DFT results

With DFT-PBEsol, we obtain for Ga₇N₂P₄As (R3m, #160) (remark: without LO-TO splitting) an ω_max(Γ) of 590 cm-1.
With HSEsol, we obtain for BaPd₂Ge (R-3m, #166) an average volume per atom of 22.7 Å³ per atom.
With optB88-vdW, we obtain for Ag₃VSe₄ (P-43m, #215) a harmonic mean of the directional hole effective masses of 0.649 mₑ.
Calculations on Ba₂PdPtTe₂ (Pc, #7) with DFT-PBEsol yield a Pd–neighbour distance averaged over the 3 closest atoms of 2.660 Å and a Pt–neighbour distance averaged over the 3 closest atoms of 2.664 Å.
With DFT (LDA), we obtain for Ti₆HfSiC₄ (P-6m2, #187) a ΔHf of -0.81 eV/atom.
With DFT-HSE06, we obtain for Ag₂CdGeSe₂S₂ (P1, #1) an average volume per atom of 25.0 Å³ per atom.
With DFT-r2SCAN, we obtain for Sc₃RhAl₃Sn₂ (P-62m, #189) an average volume per atom of 19.4 Å³ per atom.
With DFT-r2SCAN, we obtain for barium pernitride (I4/mmm, #139) a bulk modulus of 64 GPa.
Calculations on pyrochlore Lu₂V₂O₇ (at 3 GPa) with DFT-r2SCAN (remark: without LO-TO splitting) yield an ω_max(Γ) of 743 cm-1.
Calculations on cinnabar-type mercuric selenide with DFT-r2SCAN (remark: doubtful) yield a lattice thermal conductivity (κxx + κyy + κzz)/3 at room temperature of 0.496 W/m-K, a lattice contribution to the thermal conductivity normal to the c axis at room temperature of 0.417 W/m-K, a phonon thermal conductivity along the c-axis at room temperature of 0.653 W/m-K and a κl,avg (300 K, no isotope scattering) of 0.498 W/m-K. Experiment gives HgSe (F-43m) a thermal conductivity of 0.01 W/(cm K) (300 K, lattice part).
Calculations on Sr2CoO2Cl2 (I4/mmm) with r2SCAN-L yield a D(E) averaged from about 0.2 eV below to about 0.2 eV above EF of 0.149 states/eV per atom, a spin polarization near EF of -48.37 % and a maximum local spin moment of 2.231 μB.
With MEAM (force field), we obtain for CoPd5 (P-62m) (+2.25% biaxial strain in the (10-10) plane) a strain energy per atom of 14.88 meV/atom and an average of the two in-plane principal stresses (tension taken as positive) of 7.473 GPa.
With optB86b-vdW, we obtain for BiSbS₂Te (P2/m, #10) an average volume per atom of 27.9 Å³ per atom.
With DFT-r2SCAN, we obtain for Ga₂S₂Te (I4₁md, #109) (-0.75% biaxial strain in the (110) plane) a low-frequency dielectric constant of 8.4.
With DFT (LDA), we obtain for InMnVCl6 (P312) (remark: doubtful: it relaxed to a cell whose proportions differ from the given one's by over 8%) a D(E) averaged from about 0.2 eV below to about 0.2 eV above EF of 0.559 states/eV per atom, a spin polarization near EF of 99.99 % and a maximum local spin moment of 4.289 μB.
With rVV10, we obtain for 1T-platinum diselenide (P-3m1, #164) (+1% uniaxial strain along [11-20]) an average volume per atom of 21.8 Å³ per atom. Experimentally, unstrained PtSe2 (P-3m1) has a volume of 20.18 Å³/atom (diffraction).